{"compound": "CaAg2", "space_group": "Imma, orthorhombic", "measured": "volume 23.05 Å³/atom (diffraction)", "method": "MACE-MPA-0 (machine-learned potential)", "atomic volume [Å^3/atom]": 24.0}
{"compound": "B3 beryllium telluride", "method": "DFT-r2SCAN", "atomic volume [Å^3/atom]": 22.6}
{"compound": "ScLaAgCu", "space_group": "F-43m", "method": "PET-OMat-S (machine-learned potential)", "atomic volume [Å^3/atom]": 22.8}
{"compound": "LaPdSn", "space_group": "P-6m2", "method": "MACE-MPA-0 (machine-learned potential)", "atomic volume [Å^3/atom]": 25.5}